Calculated properties

| Crystal | Space group | System | Theory | Remark | Result | lab value |
|---|---|---|---|---|---|---|
| Ag4 Ge1 S6 Ti1 | Cm, no. 8 | 8 GPa | DFT-PBEsol | - | V/N 17.2 A^3/atom | - |
| tetrafluorobenzene | P21/c, no. 14 | 8 GPa | r2SCAN+rVV10 | - | V/N 8.3 A^3/atom | C6H2F4 (P21/c) at ambient pressure: volume = 11.81 Å³/atom (173 K, diffraction) |
| Mg2Ge2NSb3 | C2 | - | DFT-r2SCAN | - | V/N 24.7 A^3/atom | - |
| Bi1 In1 S3 | Cmc21, no. 36 | - | rev-vdW-DF2 | doubtful | hole effective mass (harmonic mean over directions) 0.767 m_e | - |